Calculated properties

Mg3WO6 (P21/c), (010) surface, 10.6 Å film by r²SCAN → VBM depth below vacuum 6.02 eV
monoclinic wolframite NbScO₄, point defect Er_Sc, 1 out of 4 by r²SCAN → net spin magnetization integrated over the cell 3 μ_B, largest local magnetic moment (spin contribution) 2.944 μ_B
Cu₂BaGeS₄ (P3₁21, #152) by HSE → calculated largest E_g near the Fermi energy 2.449 eV, calculated occupied-unoccupied gap 2.449 eV; vs lab value: band gap = 2.49 eV (UV-vis diffuse reflectance)
PtNiLa₂O₆(010) slab (P2₁/c, #14), thickness t = 5.7 Å by HSE12s → VBM depth below vacuum 6.38 eV
beta-KP₂BiSe₆, neutral point defect Se_Bi, 40 atoms per supercell by DFT-LDA → net spin magnetization integrated over the cell 1 μ_B, largest local magnetic moment (spin contribution) 0.361 μ_B
Ge₃Zr₂TiO₉ (P3, #143), point defect Ga_Ge (site 2 of 3), 1 out of 9 by HSE → calculated largest E_g near the Fermi energy 1.956 eV, calculated occupied-unoccupied gap 1.956 eV, net spin magnetization integrated over the cell 1 μ_B, largest local magnetic moment (spin contribution) 0.224 μ_B
Na₄RbCsAsP (C2, #5) by WC (remark: doubtful: it includes the strain energy of another functional's geometry) → mixing energy relative to CsRbNa₄As₂ and CsRbNa₄P₂ in the Pmm2 structure 0.201 meV atom⁻¹
Ti₃Sr₂O₈ (C2/m, #12), point defect Sc_Ti (site 2 of 2), 1 out of 6 by HSE (remark: doubtful: it includes the strain energy of another functional's geometry) → ΔE_sub 2.33 eV
Al₂In₂P₃As (P3m1, #156), neutral point defect V_Al (next to 1 As and 3 P), 32 atoms per supercell by DD-r2SCANH (remark: doubtful: the moment doesn't fit the electron count, so bands are partly filled on this k-mesh) → calculated largest E_g near the Fermi energy 0.768 eV, calculated occupied-unoccupied gap 0.000 eV, net spin magnetization integrated over the cell 2 μ_B, largest local magnetic moment (spin contribution) 0.280 μ_B
NbW (Fd-3m), (111) surface, 7.4 Å film by HSE (remark: doubtful: it includes the strain energy of another functional's geometry) → surface energy 3.32 J m⁻²
InLuO₃ (Pnma, #62), point defect Sn_In, 1 out of 8 by GGA-PBEsol → calculated largest E_g near the Fermi energy 2.359 eV, calculated occupied-unoccupied gap 0.000 eV
NbFeIrAl (F-43m), neutral Ir-on-Nb antisite, 32-atom cell by r²SCAN → density of states within about 0.4 eV of the Fermi energy 0.539 states/eV per atom, spin polarization P close to the Fermi level 17.12 %, net spin magnetization integrated over the cell 8.705 μ_B, largest local magnetic moment (spin contribution) 1.962 μ_B
Cu₂AuGeTe₄ (I4̄2m, #121), neutral point defect V_Cu, 32 atoms per supercell by HSE → density of states within about 0.4 eV of the Fermi energy 0.447 states/eV per atom
double perovskite NbAlSr₂O₆, point defect Ru_Nb, 1 out of 4 by MACE-MPA-0+D3(BJ) (machine-learned potential) → ΔE_sub 6.60 eV
TaB2 (I41/amd), (100) surface, 6.4 Å film by HSE → calculated band-gap energy 0.00 eV; vs lab value: bulk TaB2 (phase not stated): band gap = 0 eV (metallic, no gap)
NiOsY₂Si₂Ge₂ (Pm, #6) by vdW-DF-cx → density of states within about 0.4 eV of the Fermi energy 0.497 states/eV per atom
AgCuMg₂K₂Se₄ (P1̄, #2) by PET-OMat-S (machine-learned potential) → elastic Debye temperature θ_D 150.8 K
BaMnP2S8 (P-3) by GGA-PBEsol → net spin moment 0.25 μ_B/atom
Ga₃Sr₃N₅ (P1̄, #2), point defect S_N (site 2 of 5), 1 out of 20 by BEEF-vdW → calculated largest E_g near the Fermi energy 1.462 eV, calculated occupied-unoccupied gap 0.000 eV
GaAu₂Y₃Mg₃ (P6̄2m, #189) by r2SCAN+SOC → density of states within about 0.4 eV of the Fermi energy 0.587 states/eV per atom
Ti₂ZrHfSe₈ (C2/m, #12), nanosheet, 1 layer thick by HSE06+D3(BJ) → calculated smallest direct gap 0.591 eV
Bi₂ScS₄Br (C2/m, #12), point defect Te_Br, 1 out of 6 by HSE → calculated largest E_g near the Fermi energy 1.114 eV, calculated occupied-unoccupied gap 1.114 eV, net spin magnetization integrated over the cell 1 μ_B, largest local magnetic moment (spin contribution) 0.714 μ_B
AgCl(110) slab (P4₂/mnm, #136), thickness t = 17.5 Å by GGA-PBEsol (remark: doubtful: the cells may differ in a second way, such as a distortion that only some of them made, so their differences needn't come from the stated change) → surface energy 0.07 J m⁻²
YScCS (P63mc), (11-20) surface, 8.9 Å film by GGA-PBEsol → conduction band minimum below the vacuum level 3.48 eV